First-principles data

MgCN2 (space group I-42d) | r²SCAN+rVV10 | static dielectric constant: 5.8
ilmenite-type MgGeO3 (space group R-3) | DFT (r2SCAN) | static dielectric constant: 10.2; vs expt.: MgGeO3 (Pbca): static permittivity 6.8 (polycrystal, microwave dielectric measurement)
Li4IrO4 (space group I4/m) | r²SCAN, with HSE06's ε∞ | static dielectric constant: 8.5
Ge2SeS (space group Pmc21) | r²SCAN+rVV10 | static dielectric constant: 19.4
α-B2O3 (space group P3121) | r²SCAN+rVV10 | static dielectric constant: 5.1; vs expt.: B2O3 (amorphous): static permittivity 3.2 (trace sodium oxide impurity)